First-principles data

compound & space group & case & functional & result & experiment \\
\hline
SrTi2OF5 & I4mm & - & r²SCAN & E_f -3.55 eV per atom & - \\
ScOCl & P4/nmm & - & HSE & computed Eg 5.62 eV & - \\
titanium nickel phosphide (TiNiP) & #62 & - & r²SCAN & computed Eg 0.00 eV & - \\
H1 Sb1 Ti3 & #194 & - & r²SCAN & magnetic moment 0.42 μB per atom & - \\
NO2 (nitrogen dioxide) & #186 & - & r2SCAN+D4 & magnetic moment 0.00 μB per atom & - \\
Ni2Co2O5 & C2/m & - & r2SCAN+U & E_f -1.16 eV per atom & - \\
Cl5 I1 Sn2 Sr1 & #40 & - & r2SCAN+rVV10 & magnetic moment 0.00 μB per atom & - \\
Ge2 Li1 N3 & #36 & - & r²SCAN & computed Eg 3.48 eV & band gap 3.9 eV (powder, diffuse reflectance) \\
potassium neodymium sulfide (KNdS2) & #166 & - & HSEsol & crystallographic density Dx 3.80 g/cc; E_compound − E_competing phases -153 meV/atom & - \\
CeRh3 & Pm-3m & - & GGA-PBE & V/N 16.7 A^3/atom & volume 16.28 Å³/atom (diffraction) \\
Zr2Co2BiSb & P-4m2 & - & HSE & computed Eg 1.45 eV & - \\
Ho-Pt compound HoPt3 & #221 & - & GGA-PBE & E_f -1.03 eV per atom & - \\
Co2Sb5Te & C2/m & - & r²SCAN & computed Eg 0.00 eV & - \\
CaBe2(BO3)2 & R-3 & - & r2SCAN+rVV10 & computed Eg 5.81 eV & - \\
cesium cobalt vanadium chloride (Cs2CoVCl6) & #164 & transition: Néel & PBE+U linear response, mean field & T_N^MFA (linear response) 317 K & - \\
BeTe & P-3m1 & - & HSE & computed smallest direct gap 3.38 eV & BeTe (zinc blende, F-43m): smallest direct gap 4.1 eV (300 K, optical reflection) \\